Computed values

crystal & space group & measured & theory & compression modulus [GPa] \\
\hline
beta-FeB & Pnma & bulk modulus 248 GPa (powder, X-ray diffraction in a diamond anvil cell to 24 GPa) & r2SCAN+D3 & 243 \\
rutile TiO2 & P42/mnm & bulk modulus 222 GPa (rutile, isothermal, K' fixed at 4, high-pressure compression) & r2SCAN0 & 259 \\
L12 ScAl3 & Pm-3m & bulk modulus 99 GPa (L1_2, 298 K) & BLYP & 75 \\
rock-salt PbTe & Fm-3m & bulk modulus 40.1 GPa & PBE+D3 & 43 \\
hexagonal WC & - & bulk modulus 384 GPa (WC type) & HSEsol & 441 \\
hübnerite (MnWO₄) & - & bulk modulus 131 GPa (single crystal, high-pressure single-crystal diffraction of Macavei and Schulz) & RPBE & 96 \\
rhombohedral BiFeO₃ & - & bulk modulus 100 GPa (powder, synchrotron XRD in a diamond anvil cell at room temperature) & r2SCAN+D3, Reuss's bound, as under hydrostatic pressure & 113 \\
scheelite-type PbWO₄ & - & bulk modulus 67 GPa & revTPSS & 71 \\